Calculated properties

## Sr3CaZn2 (P4/mmm), neutral N in an interstitial position, 24-atom supercell, referenced to the pure elements
r2SCAN+SOC results
E_form: -2.1 eV

## Ta5Mo4Pt(110) (P4/mmm), 9.1 Å thin film
DFT (PBEsol) results
specific surface energy: 2.7 J/m²

## SrMg2SnSi (I4mm), (100) surface, 9.2 Å film
DFT (PBEsol) results
specific surface energy: 0.9 J/m²

## gamma′-Ni3Al (Pm-3m)
hybrid DFT (HSE06) results
electronic density of states near the Fermi level (within about 0.4 eV): 0.239 states/eV per atom
electron spin polarization in an energy window around E_F: 5.42 %
maximum local spin moment: 0.519 μB
measured: ordered moment 0.075 μB (cubic Cu3Au type (L1_2), for Ni, magnetisation)

## PdAu4Ag3 (I4/mmm)
BEEF-vdW results
electronic density of states near the Fermi level (within about 0.2 eV): 0.309 states/eV per atom

## TaTi3Si2Ge2 (Pmm2), neutral Si monovacancy (site 2 of 2), 32-atom supercell, referenced to the pure elements
PET-OMAD-S (machine-learned potential) results
E_form: 2.2 eV

## Sc2Hf3N4 (P-3m1), (10-11) surface, 10.8 Å film
rev-vdW-DF2 results
vacuum work function: 3.6 eV

## BeZnTe2 (Pmc21)
r2SCAN+rVV10 results
electron effective mass: 0.32 m_e

## HfZrS2Se2 (C2/m), free-standing 2D crystal, 5 monolayers
r2SCAN+rVV10 results
electron affinity: 5.2 eV

## 2H-molybdenum(IV) sulfide, Se substituting for S, 1 in every 16 substituted
DD-RSH-CAM results
theoretical largest energy gap near the Fermi level: 1.458 eV
theoretical energy separation between the highest filled and lowest empty states: 1.458 eV

## TlSe-type InGaSe2
DFT (r2SCAN) results
a-axis lattice constant: 8.230 Å
unit-cell parameter c: 6.096 Å
mass density: 5.510 g cm⁻³
nearest-neighbor distance averaged over all atoms: 2.573 Å
minimum atomic pair distance r_min: 2.415 Å
measured: a = 8.051, c = 6.317 Å (X-ray diffraction)

## In6GaAsP2Sb4 (Cm)
BEEF-vdW results
remark: doubtful: it includes the strain energy of another functional's geometry
energy of mixing ΔE_mix (reference states: In6GaAs3Sb4 and In6GaP3Sb4, both in space group Cm): -2.498 meV/atom